* KV3O7 [C2/m]: r2SCAN (remark: without LO-TO splitting) highest zone-center phonon frequency 1030 cm⁻¹
* Ba3Mo2O7 [I4/mmm]: r2SCANh largest atomic moment 0.94 μB, magnetisation 0.00 T
* Rb2InGe4As7 [Cm]: Boltzmann equation in r2SCAN share of the lattice thermal conductivity that is tunnelling between modes at 300 K by the Boltzmann equation in r2SCAN 5.00 %, mean width of the phonons, as a share of their frequency, at 300 K by the Boltzmann equation in r2SCAN 1.50 %
* ScHf2Sn [P4/mmm]: r2SCAN shear modulus 46 GPa, Young's modulus 119 GPa
* ZnPt3O6 [Cmmm]: r2SCAN+rVV10 shear modulus 68 GPa, Young's modulus 185 GPa
* SiS2 [P21/c]: r2SCAN+rVV10 volume 23 Å³ per atom [experimental value: SiS2 (I-42d): volume = 21.34 Å³/atom (diffraction)]
* wurtz-stannite Ag2HgGeS4 [Pmn21], (230) surface: r2SCAN (remark: perhaps lowered by a distortion) surface energy 0.2 J/m²
* Sc3SiN [Cmcm]: r2SCAN volume 16 Å³ per atom
* Mg2AsN3 [Cmc21], temperature: 300: HSE06 lattice thermal conductivity in its best direction at 300 K by the Boltzmann equation in HSE06 50.98 W/(m K), mean lattice thermal conductivity with one isotope of each element at 300 K by the Boltzmann equation in HSE06 45.80 W/(m K), share of the heat-carrying phonons' scattering that is by four-phonon collisions at 300 K by the Boltzmann equation in HSE06 2.3 %, free path beyond which half of the heat is carried at 300 K by the Boltzmann equation in HSE06 145.6 nm, lattice thermal conductivity along a at 300 K by the Boltzmann equation in HSE06 40.43 W/(m K), lattice thermal conductivity along b at 300 K by the Boltzmann equation in HSE06 42.17 W/(m K)
* Ag2CdGeO4 [Pmn21]: r2SCAN with the gap of HSE06, with independent particles highest principal long-wave refractive index 2.14, energy of the single oscillator that stands for its dispersion 4.4 eV
* Fe3Ni13 [P-6m2]: r2SCAN lowest optical vibration at Γ 107 cm⁻¹, highest vibration at Γ, without the longitudinal shift 306 cm⁻¹
* Li2SiS3 [Cmc21]: r2SCAN, static, by perturbation theory largest static d for like polarisations 4.44 pm/V, powder-averaged static d 3.11 pm/V
* BaCdF4 [C2/c]: r2SCAN+rVV10 net magnetic moment 0.0 μB per atom
* NdMn2Si2 [I4/mmm]: r2SCAN density 5.80 g/cm³, energy above competing phases -82 meV/atom, states at Fermi level 0.63 per eV per atom
* Sc6CN2 [C2/m], (20-1) surface: r2SCAN work function 4.4 eV
* Fe3Ge2 [R-3m], (02-21) surface: r2SCAN work function 4.6 eV
* ZnAl2O4 [R-3]: r2SCAN0, of the electrons alone, at long wavelengths refractive index 1.622, birefringence 0.021 [experimental value: ZnAl2O4 (spinel, Fd-3m): refractive index = 1.782 (at 589 nm)]
* FeCo6Al5 [P-3m1]: r2SCAN formation energy -0.5 eV per atom
* Sr4FeIrO8 [Cmmm]: r2SCAN shear modulus 58 GPa, Young's modulus 150 GPa
* Li5Ag [C2/m]: linear response in r2SCAN electron-phonon coupling λ in r2SCAN, with any correction for spin-orbit coupling 0.44
* Ti(SeO3)2 [P21/c]: r2SCAN density 3.94 g/cm³, energy above competing phases -55 meV/atom, cohesive energy 4.61 eV/atom
* pyrite-type SnO2 [Pa-3]: r2SCAN+rVV10 volume 11 Å³ per atom [experimental value: SnO2 (P42/mnm): volume = 11.92 Å³/atom (diffraction)]
* cubic Ca2Si: Boltzmann equation in r2SCAN ratio of the best direction's lattice thermal conductivity to the worst's at 300 K by the Boltzmann equation in r2SCAN 1.00, lattice thermal conductivity in its worst direction at 300 K by the Boltzmann equation in r2SCAN 8.94 W/(m K), mean width of the phonons, as a share of their frequency, in r2SCAN at 300 K 2.1 %, mean lattice thermal conductivity at 300 K by the Boltzmann equation in r2SCAN 8.94 W/(m K)
* quartz-type GeO2: r2SCAN+rVV10 net magnetic moment 0.0 μB per atom
* MgHfN2 [I41/amd], (100) surface: r2SCAN+rVV10 ionization potential 4.2 eV
* weberite-type Ca2Sb2O7: r2SCAN calculated least direct gap 3.03 eV
* spinel Ni2GeO4: r2SCAN largest atomic moment 1.65 μB, magnetisation 0.00 T, lead of parallel spins over the best other order -5 meV per magnetic atom [experimental value: ordered moment = 2.2 μB (cubic, for Ni, 4.2 K)]
* ZnGa2S4 [P-42m]: r2SCAN density 3.81 g/cm³, energy above competing phases 9 meV/atom, cohesive energy 3.59 eV/atom [experimental value: ZnGa2S4 (defect chalcopyrite or defect stannite): density = 3.7 g/cm³ (298 K)]
* CaIr2P2 [P3221]: r2SCAN's bands fitted to HSE06's (with spin-orbit coupling) band gap of the bands used, in HSE06 with spin-orbit coupling 0.60 eV
* zinc-blende BePo: Boltzmann equation in r2SCAN share of the lattice thermal conductivity that is tunnelling between modes at 300 K by the Boltzmann equation in r2SCAN 0.26 %, ratio of the best direction's lattice thermal conductivity to the worst's at 300 K by the Boltzmann equation in r2SCAN 1.00, lattice thermal conductivity in its worst direction at 300 K by the Boltzmann equation in r2SCAN 49.22 W/(m K), mean width of the phonons, as a share of their frequency, at 300 K by the Boltzmann equation in r2SCAN 0.61 %, mean lattice thermal conductivity in r2SCAN at 300 K 49.2 W/(m K)
* In8As7P [F-43m], (110) surface: r2SCAN+rVV10 surface energy 0.7 J/m²
* Y4In2O [P21/m]: r2SCAN (remark: without scattering by electrons or spins; metallic, and in good metals electrons carry most of the heat; the lattice part leaves out scattering by electrons, so may be too high) lattice thermal conductivity along a at 300 K by the Boltzmann equation in r2SCAN 1.95 W/(m K), lattice thermal conductivity along b at 300 K by the Boltzmann equation in r2SCAN 1.68 W/(m K), lattice thermal conductivity along c at 300 K by the Boltzmann equation in r2SCAN 2.49 W/(m K), mean lattice thermal conductivity with one isotope of each element at 300 K by the Boltzmann equation in r2SCAN 2.03 W/(m K), lattice thermal conductivity in r2SCAN at 300 K in the best direction 2.50 W/(m K)